Computed values

Q: What does RPBE give for Sr2IrO4 (I41/acd) (compare: mixture)?
A: The GGA-RPBE atomic volume is 14.61 Å³/atom, the formation energy computed using the RPBE functional is -1.780 eV/atom and the maximum atomic moment m_max at the RPBE level is 0.00 Bohr magnetons.
In the lab, it shows a volume of 13.89 Å³/atom (diffraction).

Q: What does r2SCAN+rVV10 give for Pt3Bi4Te2 (P21)?
A: The volume is 25.1 Å³/atom.

Task: estimate the DFT-LDA result for the (001) surface plane of Ni3B (trinickel boride) (Pnma, orthorhombic) (without spin polarization).
Answer: WF 5.40 eV

Task: estimate the HSE06 hybrid DFT result for wurtzite-derived zinc antimony nitride (Cmc21, orthorhombic).
Answer: theoretical lowest direct bandgap 1.61 eV, theoretical band gap in the presence of spin-orbit coupling 1.61 eV, volumetric mass density 6.30 g/cm^3 and decomposition energy ΔEd (compound minus competing phases) 166 meV per atom
Experimentally, Zn2SbN3 (alloy, P63mc) has a band gap of 1.55 eV (film, 4.25 K, near-band-edge photoluminescence).

Q: What does DD-r2SCANH give for HoNbO6Sr2 (Fm-3m, cubic) (remark: 4f levels left out)?
A: The smallest vertical gap relative to the band gap Eg, both from DD-r2SCANH is 0.00 eV.

Q: What does r2SCAN meta-GGA give for an interstitial carbon atom in PtSiTi (Pnma, orthorhombic)?
A: The binding energy of a single interstitial C atom is -2.12 eV, the effective volume of one added carbon atom is 5.8 Å^3 and the difference in total cell magnetic moment (with minus without one interstitial C atom) is 0.00 Bohr magnetons.

Q: What does r2SCAN meta-GGA give for Tl2MoO4 (thallium molybdate) (C2, monoclinic)?
A: The electronic dielectric permittivity εel (r2SCAN meta-GGA) is 4.50.

Q: What does r2SCAN meta-GGA give for Er2Fe3Si5 (P4/mnc, tetragonal) (remark: 4f moments left out; the magnetic order is undecided)?
A: The maximum local magnetic moment is 0.80 Bohr magnetons, the net magnetization is 0.00 T, the absolute value of the spin polarization at EF is 0.00 % and the energy advantage of parallel spin alignment over the best alternative arrangement is -9 meV per magnetic atom.

Task: estimate the r2SCAN meta-GGA result for BBaF2GaO3 (P63/m, hexagonal).
Answer: volumetric mass density 5.07 g/cm^3, decomposition energy ΔEd (compound minus competing phases) -21 meV per atom and cohesive energy (E_coh) 5.69 eV/atom

Task: estimate the HSE06 hybrid DFT result for Ba2CoO4 (Pnma, orthorhombic).
Answer: maximum local magnetic moment 3.03 Bohr magnetons, net magnetization 0.00 T and energy advantage of parallel spin alignment over the best alternative arrangement -8 meV per magnetic atom
Experimentally, Ba2CoO4 (monoclinic, P21/c) has an ordered moment of 2.69 μB (single crystal, for Co, 5 K, single-crystal neutron diffraction).

Q: What does HSE06 hybrid DFT give for GaInS3 (Cmc21, orthorhombic)?
A: The theoretical band gap is 2.59 eV.
When GaInS3 (P61) is measured, the band gap is 2.73 eV (imaging spectroscopic ellipsometry).

Q: What does r2SCAN meta-GGA give for C3Sb4Sc10 (I4/mmm, tetragonal)?
A: The volume is 19.4 Å³/atom.